Calculated properties

- magnesium telluride (P3̄m1, No. 164): GW (G₀W₀@PBE) calculated bandgap 3.16 eV [observed: MgTe (phase not stated): band gap = 3.6 eV]
- Ca₅TeSe₄ (Immm, No. 71): LMBJ calculated bandgap 2.47 eV
- ZrSSe (P2₁/m, No. 11): optPBE-vdW calculated bandgap 0.63 eV [observed: ZrSSe (alloy, P-3m1): band gap = 1.32 eV (optical absorption)]
- TaOBr2I (C2/m): r²SCAN+D3(BJ) calculated bandgap 1.53 eV
- CdGePBi (I2₁2₁2₁, No. 24): MVS calculated bandgap 0.23 eV
- CuHg₂GaTeS₃ (P1, No. 1): LDA (remark: doubtful: the gap is so narrow that the bands may be crossed or inverted) calculated bandgap 0.08 eV
- AlBiO₃ (C2/m, No. 12): LDA calculated bandgap 2.09 eV
- V₃Zn₆Al₂Ga (C2/m, No. 12): WC calculated bandgap 0.00 eV
- InGaAl2N4 (R-3m), +2% biaxial strain in the (0001) plane: HSE06 calculated bandgap 3.04 eV
- NbGa (Cmcm), -0.5% biaxial strain in the (010) plane: HSEsol calculated bandgap 0.00 eV
- CsErS₂ (R3̄m, No. 166): r2SCAN calculated bandgap 0.00 eV
- FrKTiCl6 (F-43m): HSE06 calculated bandgap 3.65 eV